{"compound": "BaCuFS", "space_group": "P4/nmm, No. 129", "method": "r2SCAN+rVV10", "atomic volume [Å^3/atom]": 19}
{"compound": "Hf2N3Ti2", "space_group": "C2/m, No. 12", "method": "DFT-r2SCAN", "atomic volume [Å^3/atom]": 12}
{"compound": "Al2NTa3", "space_group": "P4_132, No. 213", "method": "DFT-PBEsol", "atomic volume [Å^3/atom]": 14}
{"compound": "Mg32Rh31Si32P", "space_group": "Cm", "method": "DFT-r2SCAN", "atomic volume [Å^3/atom]": 15}
{"compound": "Lu12NbO48Y11", "space_group": "P1, No. 1", "method": "DFT-r2SCAN", "atomic volume [Å^3/atom]": 12}
{"compound": "Al2Ir3Ta", "space_group": "P4/mmm, No. 123", "method": "DFT-r2SCAN", "atomic volume [Å^3/atom]": 14}
{"compound": "BiInO2", "space_group": "P6_3/mmc, No. 194", "method": "DFT-PBEsol", "atomic volume [Å^3/atom]": 17}
{"compound": "Ag2BeSiTe4", "space_group": "I-4", "method": "HSE06+D3", "atomic volume [Å^3/atom]": 27}
{"compound": "Sb2OS2", "space_group": "P4/nmm", "method": "r2SCAN+rVV10", "atomic volume [Å^3/atom]": 20, "experiment": "Sb2OS2 (P-1): volume 21.36 Å³/atom (diffraction)"}
{"compound": "Cd2MgSe3", "space_group": "Cmc2_1, No. 36", "method": "DFT-r2SCAN", "atomic volume [Å^3/atom]": 28}
{"compound": "Bi7Ga16CrS32", "space_group": "I4", "method": "DFT-r2SCAN", "atomic volume [Å^3/atom]": 24}
{"compound": "GaOsSc2", "space_group": "P4/mmm, No. 123", "method": "DFT-r2SCAN", "atomic volume [Å^3/atom]": 18}
{"compound": "Os2Sc", "space_group": "P6_3/mmc, No. 194", "method": "DFT-r2SCAN", "atomic volume [Å^3/atom]": 17}
{"compound": "Ba4KO5", "space_group": "Immm, No. 71", "method": "r2SCAN+rVV10", "atomic volume [Å^3/atom]": 21}
{"compound": "F64H16Na16Pt7Zr", "space_group": "C2/m, No. 12", "method": "DFT-r2SCAN", "atomic volume [Å^3/atom]": 11}
{"compound": "Nb5O9Ra2", "space_group": "P4/mmm, No. 123", "method": "DFT-r2SCAN", "atomic volume [Å^3/atom]": 14}